First-principles data

compound; symmetry; system; measured; theory; remark; result
trigonal ordered Sn0.125Si0.875C; P3m1, No. 156; -; -; GGA-PBE; -; "lattice constant a 3.161 Å; lattice constant c 20.78 Å; density 3.800 g/cm³; mean distance to the nearest neighbour 1.909 Å"
orthorhombic ordered NbW0.5Mo0.5; Cmm2, No. 35; [100] axis strained uniaxially by +1.6%; -; GGA-PBE; -; "lattice constant a 3.278 Å; lattice constant b 4.558 Å; lattice constant c 9.114 Å; density 11.35 g/cm³; mean distance to the nearest neighbour 2.758 Å; shortest distance from Mo to its first shell of neighbours 2.715 Å"
hexagonal boron nitride; -; (0001)-plane biaxial strain: -1%; unstrained BN (hexagonal, P63/mmc): a = 2.51, c = 6.69 Å (293 K), density = 2.2 g/cm³; rev-vdW-DF2; -; "lattice constant a 2.487 Å; lattice constant c 6.575 Å; density 2.341 g/cm³; mean distance to the nearest neighbour 1.436 Å; shortest distance from B to its first shell of neighbours 1.436 Å; longest distance from B to its first shell of neighbours 1.436 Å"
MgCo6Ge3Si3; P-6m2; -1.2% biaxial strain in the (0001) plane; -; GGA-PBE; -; "lattice constant a 4.935 Å; lattice constant c 7.571 Å; density 7.073 g/cm³; mean distance to the nearest neighbour 2.380 Å; shortest distance from Ge to its first shell of neighbours 2.407 Å; longest distance from Ge to its first shell of neighbours 2.566 Å"
hexagonal diiron silicide; P63/mmc, No. 194; -; Fe2Si (phase not stated): density = 7 g/cm³; GGA-PBEsol; -; "lattice constant a 3.969 Å; lattice constant c 4.827 Å; density 7.049 g/cm³; mean distance to the nearest neighbour 2.332 Å; shortest distance from Si to its first shell of neighbours 2.291 Å; longest distance from Si to its first shell of neighbours 2.590 Å"
rhombohedral ClCu3S3Te; R3m, No. 160; (11-20)-plane biaxial strain: +1%; unstrained ClCu3S3Te (R3m): a = 7.35, c = 10.387 Å (diffraction); GGA-PBE; -; "lattice constant a 7.483 Å; lattice constant c 10.42 Å; density 4.476 g/cm³; mean distance to the nearest neighbour 2.336 Å; shortest distance from Cu to its first shell of neighbours 2.292 Å; longest distance from Cu to its first shell of neighbours 2.477 Å"
trigonal Hf2O6Ti; P-3m1, No. 164; external pressure of 5 GPa; -; GGA-PBEsol; -; "lattice constant a 3.506 Å; lattice constant c 8.442 Å; density 9.252 g/cm³; mean distance to the nearest neighbour 2.093 Å; shortest distance from Ti to its first shell of neighbours 2.009 Å; longest distance from Ti to its first shell of neighbours 2.113 Å"
tetragonal Ba2BiO6Ta; P4/mmm, No. 123; -; -; LDA; -; "lattice constant a 4.242 Å; lattice constant c 8.526 Å; density 8.232 g/cm³; mean distance to the nearest neighbour 2.235 Å; shortest distance from O to its first shell of neighbours 1.917 Å; longest distance from O to its first shell of neighbours 2.121 Å"
Cd3TeO6; P21/c; -1.5% biaxial strain in the (010) plane; Cd3TeO6 (P21/c): a = 5.499, b = 5.639 Å (X-ray diffraction, on the paper's own axes); GGA-PBEsol; -; "lattice constant a 5.433 Å; lattice constant b 5.745 Å; lattice constant c 9.625 Å; density 7.506 g/cm³; mean distance to the nearest neighbour 2.032 Å; shortest distance from O to its first shell of neighbours 1.929 Å"
Fe4Co2PtNi; Amm2; -1.2% uniaxial strain along [100]; -; GGA-PBEsol; -; "lattice constant a 2.673 Å; lattice constant b 5.655 Å; lattice constant c 12.18 Å; density 10.73 g/cm³; mean distance to the nearest neighbour 2.421 Å; shortest distance from Co to its first shell of neighbours 2.386 Å"
In2GaP3; I-4m2; -2% biaxial strain in the (110) plane; -; GGA-PBEsol; -; "lattice constant a 4.048 Å; lattice constant c 16.91 Å; density 4.705 g/cm³; mean distance to the nearest neighbour 2.445 Å; shortest distance from Ga to its first shell of neighbours 2.381 Å; longest distance from Ga to its first shell of neighbours 2.381 Å"
NaKMnF4; I4mm; -; -; GGA-PBEsol; -; "lattice constant a 4.166 Å; lattice constant c 12.50 Å; density 2.955 g/cm³; mean distance to the nearest neighbour 2.157 Å"
monoclinic CrMnO8V2; C2/m, No. 12; -; -; LDA; -; "lattice constant a 8.063 Å; lattice constant b 5.506 Å; lattice constant c 5.978 Å; density 4.216 g/cm³; mean distance to the nearest neighbour 1.737 Å; β of the conventional cell 91.27 °"
Ba2FeTaO6; P4/mmm; -; -; GGA-PBE; not the ground state; "lattice constant a 4.038 Å; lattice constant c 8.509 Å; density 7.271 g/cm³; mean distance to the nearest neighbour 2.164 Å; shortest distance from Ta to its first shell of neighbours 1.981 Å; longest distance from Ta to its first shell of neighbours 2.019 Å"
orthorhombic C2PbSi; Pmm2, No. 25; -; -; rev-vdW-DF2; -; "lattice constant a 2.685 Å; lattice constant b 3.145 Å; lattice constant c 7.474 Å; density 6.821 g/cm³; mean distance to the nearest neighbour 1.902 Å; shortest distance from C to its first shell of neighbours 1.509 Å"
C5Si3; -; atomically thin sheet; -; GGA-PBE; -; "lattice constant a 3.017 Å; lattice constant b 5.204 Å; mean distance to the nearest neighbour 1.592 Å; height between the outermost atoms 3.208 Å; shortest distance from C to its first shell of neighbours 1.373 Å; longest distance from C to its first shell of neighbours 1.728 Å"
monoclinic Hf3N6TiZr2; Cm, No. 8; [100] axis strained uniaxially by +1%; -; GGA-PBE; -; "lattice constant a 14.10 Å; lattice constant b 3.185 Å; lattice constant c 6.378 Å; density 10.13 g/cm³; mean distance to the nearest neighbour 2.229 Å; shortest distance from Ti to its first shell of neighbours 2.198 Å"
monoclinic MnO6Se2; P21/c, No. 14; [001] axis strained uniaxially by +1.5%; MnO6Se2 (P21/c): a = 5.061, b = 6.66 Å (single crystal, single-crystal X-ray diffraction, on the paper's own axes); r²SCAN; -; "lattice constant a 5.088 Å; lattice constant b 6.694 Å; lattice constant c 8.941 Å; density 4.078 g/cm³; mean distance to the nearest neighbour 1.743 Å; shortest distance from Se to its first shell of neighbours 1.719 Å"
tetragonal Co2Si2Zr; I4/mmm, No. 139; (110)-plane biaxial strain: -1%; -; GGA-PBE; -; "lattice constant a 3.735 Å; lattice constant c 9.578 Å; density 6.596 g/cm³; mean distance to the nearest neighbour 2.361 Å; shortest distance from Co to its first shell of neighbours 2.234 Å; longest distance from Co to its first shell of neighbours 2.234 Å"
orthorhombic ordered AlP0.75As0.25; Amm2, No. 38; [010] axis strained uniaxially by +2.4%; -; r²SCAN; -; "lattice constant a 3.909 Å; lattice constant b 8.005 Å; lattice constant c 10.92 Å; density 2.680 g/cm³; mean distance to the nearest neighbour 2.390 Å; shortest distance from P to its first shell of neighbours 2.382 Å"
Ba2ScNbO6; P4/mmm; -; -; GGA-PBEsol; -; "lattice constant a 4.093 Å; lattice constant c 8.258 Å; density 6.103 g/cm³; mean distance to the nearest neighbour 2.164 Å; shortest distance from Ba to its first shell of neighbours 2.795 Å; longest distance from Ba to its first shell of neighbours 3.024 Å"
PrCoSb; Amm2; -; -; GGA-PBE; -; "lattice constant a 4.394 Å; lattice constant b 12.69 Å; lattice constant c 7.301 Å"
tetragonal PbSZr; P4/nmm, No. 129; external pressure of 1 GPa; -; GGA-PBEsol; -; "lattice constant a 3.956 Å; lattice constant c 8.107 Å; density 8.649 g/cm³; mean distance to the nearest neighbour 2.658 Å; shortest distance from Zr to its first shell of neighbours 2.588 Å; longest distance from Zr to its first shell of neighbours 3.149 Å"
monoclinic ordered W0.5Mo0.5; C2/m, No. 12; [010] axis strained uniaxially by +0.5%; -; GGA-PBEsol; -; "lattice constant a 5.429 Å; lattice constant b 17.85 Å; lattice constant c 2.722 Å; density 14.95 g/cm³; mean distance to the nearest neighbour 2.714 Å; shortest distance from W to its first shell of neighbours 2.715 Å"
orthorhombic GeInScTe4; F222, No. 22; -; -; GGA-PBE; -; "lattice constant a 8.397 Å; lattice constant b 8.405 Å; lattice constant c 12.14 Å; density 5.758 g/cm³; mean distance to the nearest neighbour 2.945 Å"
normal spinel zinc ferrite; -; spin-polarized, FM; "ZnFe2O4 (Fd-3m): density = 5.34 g/cm³; ZnFe2O4 (spinel, Fd-3m): a = 8.441 Å (X-ray powder diffraction)"; GGA-PBEsol; -; "lattice constant a 8.319 Å; density 5.563 g/cm³; mean distance to the nearest neighbour 1.966 Å"
hexagonal As2Ho2Ni; P63/mmc, No. 194; -; -; GGA-PBE; -; "lattice constant a 4.087 Å; lattice constant c 14.16 Å"
BaScGa8; C2/m; -; -; GGA-PBEsol; -; "lattice constant a 11.35 Å; lattice constant b 4.598 Å; lattice constant c 8.187 Å; density 6.123 g/cm³; mean distance to the nearest neighbour 2.653 Å; β of the conventional cell 110.0 °"
La2S3; Pnma; +1% biaxial strain in the (001) plane; "La2S3 (Pnma): a = 7.66, b = 4.22, c = 15.95 Å (diffraction, on the paper's own axes); unstrained La2S3 (α, Pnma): density = 4.9 g/cm³ (pycnometry)"; LDA; -; "lattice constant a 7.500 Å; lattice constant b 4.133 Å; lattice constant c 15.38 Å; density 5.211 g/cm³; mean distance to the nearest neighbour 2.855 Å; shortest distance from La to its first shell of neighbours 2.841 Å"
orthorhombic tantalum pentoxide; Cmmm, No. 65; [100] axis strained uniaxially by +1.6%; unstrained Ta2O5 (phase not stated): density = 8.2 g/cm³ (printed as specific gravity); r²SCAN; -; "lattice constant a 3.907 Å; lattice constant b 12.95 Å; lattice constant c 3.862 Å; density 7.511 g/cm³; mean distance to the nearest neighbour 1.942 Å; shortest distance from O to its first shell of neighbours 1.903 Å"
hexagonal MoReSe4; P-6m2, No. 187; -; -; PBE+D3(BJ); -; "lattice constant a 3.256 Å; lattice constant c 12.64 Å; density 8.559 g/cm³; mean distance to the nearest neighbour 2.525 Å"
YSc2N3; P-3m1; at 6 GPa; -; GGA-PBE; -; "lattice constant a 3.253 Å; lattice constant c 15.93 Å; density 5.024 g/cm³; mean distance to the nearest neighbour 2.284 Å; shortest distance from Y to its first shell of neighbours 2.366 Å; longest distance from Y to its first shell of neighbours 2.366 Å"